When $\mathrm{Si_{Ga}}$ in zinc-blende gallium phosphide (1 in 16) is calculated with LDA, the theoretical maximum gap around the Fermi energy is 1.262 eV and the theoretical energy gap between occupied and unoccupied states is 0.000 eV. Experimentally, undoped GaP (zincblende, F-43m) has a band gap of 2.35 eV (0 K).
We ran PBE+D3(BJ) on $\mathrm{Al_{Hg}}$ (site 3 of 3) in ordered Hg$_{0.5}$Zn$_{0.5}$S (space group P3m1, trigonal) (1 in 9) and found that its theoretical maximum gap around the Fermi energy is 0.325 eV and its theoretical energy gap between occupied and unoccupied states is 0.000 eV.
When Mg3ZnO4 (space group Pmm2) is calculated with HSE06, the theoretical maximum gap around the Fermi energy is 3.558 eV and the theoretical energy gap between occupied and unoccupied states is 3.558 eV.
We ran r2SCAN on neutral $\mathrm{F_{i}}$ in GeSi$_{2}$N$_{4}$ (space group Pm, monoclinic) (28-atom cell) and found that its theoretical maximum gap around the Fermi energy is 4.327 eV and its theoretical energy gap between occupied and unoccupied states is 0.000 eV.
We ran HSEsol on Al8P3As5 (space group Cm) and found that its theoretical maximum gap around the Fermi energy is 2.037 eV and its theoretical energy gap between occupied and unoccupied states is 2.037 eV.
We ran HSE06 on $\mathrm{Ti_{In}}$ (site 2 of 2) in ordered In$_{0.75}$Ga$_{0.25}$P (space group Amm2, orthorhombic) (1 in 12) (remark: doubtful) and found that its theoretical maximum gap around the Fermi energy is 1.207 eV. As measured, In0.75Ga0.25P (P63mc) has a band gap of 1.6 eV (nanostructure, 10 K, photoluminescence assigned to band-to-band emission).
We ran PBE+D3 on I substituting for Se in SnSSe (space group P21/m) (1 in 8) and found that its theoretical maximum gap around the Fermi energy is 0.690 eV and its theoretical energy gap between occupied and unoccupied states is 0.000 eV. Experiment gives SnSSe (alloy, P-3m1) a band gap of 1.59 eV (nanostructure, diffuse reflectance).
We ran HSE06 on neutral $\mathrm{V_{Se}}$ in Hg$_{3}$Zn$_{3}$Se$_{3}$Te$_{2}$S (space group P31m, trigonal) (36-atom cell) and found that its theoretical maximum gap around the Fermi energy is 1.565 eV and its theoretical energy gap between occupied and unoccupied states is 1.565 eV.
When ordered SnS$_{1.75}$Se$_{0.25}$ (space group Cm, monoclinic) is calculated with HSE06, the theoretical maximum gap around the Fermi energy is 1.743 eV and the theoretical energy gap between occupied and unoccupied states is 1.743 eV.
We ran PBEsol on a neutral Al vacancy in LiAlS2 (space group R3m) (28-atom cell) and found that its theoretical maximum gap around the Fermi energy is 1.260 eV and its theoretical energy gap between occupied and unoccupied states is 0.472 eV.
We ran PBEsol on Cd$_{3}$S$_{2}$Se (space group Cm, monoclinic) and found that its theoretical maximum gap around the Fermi energy is 0.813 eV and its theoretical energy gap between occupied and unoccupied states is 0.813 eV.
We ran PBEsol on neutral $\mathrm{V_{N}}$ (next to 1 Ge) in magnesium germanium nitride (space group P3m1, trigonal) (36-atom cell) and found that its theoretical maximum gap around the Fermi energy is 0.742 eV and its theoretical energy gap between occupied and unoccupied states is 0.000 eV. Measurements on MgGeN2 (Pna21) find a band gap of 4.28 eV (film, optical transmittance).
When NaAgTe (space group P4/nmm, tetragonal) is calculated with r2SCAN, the theoretical maximum gap around the Fermi energy is 0.935 eV and the theoretical energy gap between occupied and unoccupied states is 0.935 eV.
We ran GFN1-xTB (tight binding) on neutral $\mathrm{Li_{i}}$ in SnSi$_{11}$ (space group R3, rhombohedral) (48-atom cell) and found that its theoretical maximum gap around the Fermi energy is 0.347 eV and its theoretical energy gap between occupied and unoccupied states is 0.000 eV.
When MgZn$_{3}$S$_{2}$Se$_{2}$ (space group P3m1, trigonal) is calculated with HSE06@PBE, the theoretical maximum gap around the Fermi energy is 2.572 eV and the theoretical energy gap between occupied and unoccupied states is 2.572 eV.
We ran mBJ on ordered Hf$_{0.5}$Zr$_{0.5}$O$_{2}$ (space group Cmmm, orthorhombic) and found that its theoretical maximum gap around the Fermi energy is 4.542 eV and its theoretical energy gap between occupied and unoccupied states is 4.542 eV.